Computed values

PET-OMAD-S+D3(BJ) (machine-learned potential) gives K3BiAs6Se12 in P-3 (ε_[1-100] = +1%, uniaxial) a volume of 25.5 Å³/atom.
PBEsol gives Sr4Ni3PdIn4 in Pm (+1% biaxial strain in the (010) plane) a volume of 23.1 Å³/atom.
HSE06 predicts that Y2AsBi in P4/mmm has a volume of 27.9 Å³/atom.
rSCAN gives UFe3B2 in P6/mmm (biaxially strained by +4.5% in the (0001) plane) a volume of 11.1 Å³/atom. As measured, unstrained UFe3B2 (P6/mmm) has a volume of 11.04 Å³/atom (diffraction).
PET-OMat-S (machine-learned potential) predicts that nickel tantalate (NiTa2O6) in Cmmm (remark: not the ground state) has a volume of 11.7 Å³/atom. Experiment gives NiTa2O6 (P42/mnm) a volume of 11.33 Å³/atom (diffraction).
MACE-MPA-0 (machine-learned potential) gives TaNbCo3Al3 in P4mm (biaxially strained by -1% in the (001) plane) a volume of 13.9 Å³/atom.
HSE06 predicts that Ni6Pd2Sn3Sb in Pmm2 (ε_[001] = +1%, uniaxial) has a volume of 16.0 Å³/atom.
r2SCAN+rVV10 predicts that CrAs2Se6 in R3 (biaxially strained by +0.8% in the (0001) plane) has a volume of 25.9 Å³/atom.
GFN1-xTB (tight binding) predicts that Nb2Se in C2/m has a volume of 18.3 Å³/atom. As measured, it has a volume of 18.51 Å³/atom (diffraction).
BLYP gives yttrium monoselenide (YSe) in F-43m a volume of 34.2 Å³/atom. When YSe (Fm-3m) is measured, the volume is 23.19 Å³/atom (diffraction).
PBEsol gives Cr7Ga3 in C2/m (remark: doubtful) a volume of 12.5 Å³/atom.
r2SCAN+D3(BJ) gives C7F9N in Fdd2 a volume of 12.4 Å³/atom.
r2SCAN gives NiAs-type molybdenum mononitride in P63/mmc (external pressure of 1.5 GPa) a volume of 10.0 Å³/atom. In experiments on MoN (P63mc) at ambient pressure, the volume is 10.01 Å³/atom (diffraction).
PBEsol gives V3FeCo4 in I4/mmm (external pressure of 7.5 GPa) a volume of 10.6 Å³/atom.
r2SCAN gives CdPbAs2 in Ama2 a volume of 30.1 Å³/atom.
OFR2 gives CoPdNiSi6 in P3m1 a volume of 13.6 Å³/atom.
PBEsol predicts that Sc2Rh4CdAl in P4/mmm has a volume of 15.2 Å³/atom.
r2SCAN gives Cs2PdO2 in Immm a volume of 20.5 Å³/atom.
r2SCAN gives NpPd3 in Pm-3m a volume of 17.6 Å³/atom. Experiment gives it a volume of 16.84 Å³/atom (diffraction).
PBEsol predicts that simple hexagonal elemental silicon has a volume of 14.9 Å³/atom. In experiments on Si (Fd-3m), the volume is 20.02 Å³/atom (298 K, diffraction).
PBEsol predicts that V3Al in Cmcm has a volume of 13.4 Å³/atom.
r2SCAN+D3(BJ) gives HfPtSe4 in P1 a volume of 23.6 Å³/atom.
PBEsol gives In3Al4As4Bi3 in R3m (external pressure of 2 GPa) a volume of 27.9 Å³/atom.
AM05 predicts that CuAlW2O8 in P-3m1 has a volume of 13.0 Å³/atom.
PET-OMat-S+D3(BJ) (machine-learned potential) gives alpha-Bi2SeO5 (biaxially strained by +1.5% in the (010) plane) a volume of 16.4 Å³/atom. Experimentally, unstrained Bi2SeO5 (Aem2) has a volume of 15.91 Å³/atom (293 K, diffraction).
HSE06+D3 gives seleninyl difluoride (SeOF2) in Pca21 a volume of 16.5 Å³/atom. Experimentally, SeOF2 (Pca21) has a volume of 16.44 Å³/atom (diffraction).
HSE06 predicts that Ti5Se4 in I4/m (external pressure of 5 GPa) has a volume of 17.0 Å³/atom.
HSE06 gives W6CoPtNi4 in Amm2 (biaxially strained by -1.5% in the (100) plane) a volume of 13.0 Å³/atom.
SevenNet-0 (machine-learned potential) gives CaAuF5 in P-1 a volume of 18.9 Å³/atom.
SevenNet-0 (machine-learned potential) predicts that Sn3Bi4 in P-43m (external pressure of 2 GPa) has a volume of 36.8 Å³/atom.
MS-B86bl gives manganese(II) hydride (MnH2) in I4/mmm (external pressure of 5 GPa) (remark: not the ground state) a volume of 5.9 Å³/atom.
PET-OMat-S (machine-learned potential) gives Tl3GaAlSb5 in Imm2 (biaxially strained by -1.6% in the (010) plane) a volume of 34.5 Å³/atom.